First-principles data

crystal & space group & case & method & result & lab value \\
\hline
Pt$_4$Ni$_3$PdAu$_4$In$_4$ & No. 107 & - & GGA-PBEsol & atomic volume 15.7 Å^3/atom & - \\
CoAg$_2$Cu$_2$ & No. 139 & - & GGA-PBEsol & atomic volume 13.3 Å^3/atom & - \\
2H-MoTe$_2$ & No. 194 & +2.25% shear strain between [1-100] and [0001] & HSE & theoretical band gap 1.19 eV & unstrained MoTe2 (2H, P63/mmc): band gap 0.88 eV (300 K, infrared measurement at ambient conditions) \\
ordered MgSb$_{0.5}$As$_{1.5}$ & No. 36 & - & evGW@r²SCAN & theoretical minimum direct energy gap 1.622 eV & - \\
SrMnIn$_3$ & No. 221 & +2% uniaxial strain along [001], other dimensions held & GGA-PBEsol & net magnetization 0.00 μ_B/atom & - \\
Y$_3$CuO$_6$ & No. 2 & - & HSE & theoretical minimum direct energy gap 2.465 eV & - \\
Cu2MnSbS4 & Fmm2 & spins parallel & GGA-PBEsol & N(E) within ~0.4 eV of E$_F$ 0.333 states/eV per atom; electron spin polarization in an energy window around E$_F$ 54.93 %; largest on-site spin moment 3.662 Bohr magnetons & - \\
NaLu$_2$NbO$_6$ & No. 146 & R3 order with 25% unlike pairs & MACE-MPA-0 (machine-learned potential) & energy relative to the R3 ordering with 100% unlike pairs 26.99 meV per atom & - \\